DFT results

According to derived from the RPA on formation and cohesion (on r2SCAN's orbitals), scheelite-type YVO4 (I41/a) has a formation energy per O atom by the RPA of -4.73 eV.

According to DFT (r2SCAN), tetragonal Ni7AlAs2 (I4/mmm) has a shear modulus of 72 GPa and a Young's modulus of 190 GPa.

According to HSE06 under pressure (with r2SCAN's cells and pressures), tetragonal Ca3BN3 (P4/mmm) has a least direct HSE06 gap's slope with the logarithm of the volume of -0.16 eV.

At the DFT (r2SCAN) level, Zr2BS (P63/mmc) shows a formation energy of -1.4 eV/atom.

According to DFT (r2SCAN), monoclinic In2O(PO4) (C2/m) has a bulk modulus of 107 GPa.

According to r2SCAN+rVV10, a (111) slab of orthorhombic Ag2SeO4 (Fddd) has a surface energy of 0.5 J/m2.

In experiments on CaO (Fm-3m), the volume is 13.91 Å³/atom (diffraction). At the r2SCAN+rVV10 level, rock-salt CaO (Fm-3m) shows a volume of 14 Å³/atom.

At the DFT (r2SCAN) level, orthorhombic LaPdAu (Cmcm) shows a volume of 23 Å³/atom.